Computed values

trigonal vanadium(IV) sulfide (P-3m1) by PBE+D3(BJ) => lattice constant a 3.138 Å, lattice constant c 5.607 Å, density 3.995 g/cm³, mean distance to the nearest neighbour 2.331 Å, mean spacing of the layers 5.607 Å [experiment: a = 3.29, c = 5.66 Å (octahedral, metal-rich sample)]
Zr3TiPd4Sn4 (P-43m) by DFT (PBEsol) => bulk modulus 132 GPa
trigonal ordered CdBeS1.5Te0.5 (P3m1), (11-20) facet, 3.9 Å thick by DFT (PBEsol) => calculated band gap 2.87 eV
antifluorite Li2Te (Fm-3m), (111) surface, 11.3 Å film by DFT (PBEsol) => surface energy 0.27 J/m2
VFeB2 (Amm2), Pt substituting for Fe, 1 in 7 by SevenNet-l3i5 (machine-learned potential) => substitution energy 1.59 eV
NbWS3Se (P3m1), neutral S vacancy (site 3 of 3), 24-atom cell by r2SCAN meta-GGA => density of states within about 0.4 eV of the Fermi level 0.263 states/eV per atom
hcp elemental iron by DFT-LDA => volume 9.6 Å³/atom [experiment: Fe (Im-3m): volume = 11.73 Å³/atom (diffraction)]
CdZnSeTe (P3m1), (11-20) surface, 6.4 Å film by PET-OMAD-S+D3(BJ) (machine-learned potential) => surface energy 0.43 J/m2
hexagonal titanium monoaluminide (P-6m2), (11-20) facet, 8.5 Å thick by DFT (PBE) (remark: doubtful: it includes the strain energy of another functional's geometry) => surface energy 1.51 J/m2
TaNb3AsP3 (Cm), (010) surface, 6.7 Å film by DFT (PBE) => mean distance to the nearest neighbour 2.472 Å, distance between the film's outermost nuclei 5.478 Å, shortest distance between two atoms 2.392 Å
Ta (Im-3m), (110) surface, 13.9 Å film by DFT (PBE) => density of states within about 0.2 eV of the Fermi level 1.269 states/eV per atom
hexagonal boron nitride (P-6m2), neutral missing B atom (site 1 of 2), 48-atom supercell, B-rich conditions by DFT-LDA (remark: doubtful: it includes the strain energy of another functional's geometry) => formation energy 10.63 eV
β-tin difluoride by PET-MAD-S 1.6 (machine-learned potential) => formation energy -2.41 eV/atom [experiment: SnF2 (monoclinic, C2/c): formation enthalpy = -649 kJ/mol]
HfSiO4 (Cmmm), P substituting for O (next to 1 Si), 25% P by DFT (PBE) => calculated widest gap near the Fermi level 0.307 eV, calculated gap between filled and empty levels 0.000 eV [experiment: undoped HfSiO4 (amorphous): band gap = 6.0 eV]
Heusler MnNi2Al by DFT (PBEsol) => magnetic moment 1.02 μB/atom
tetragonal BVS4 (I-4), Ge dopant on a vanadium site, 1 in every 5 substituted by DFT (PBEsol) => substitution energy 1.37 eV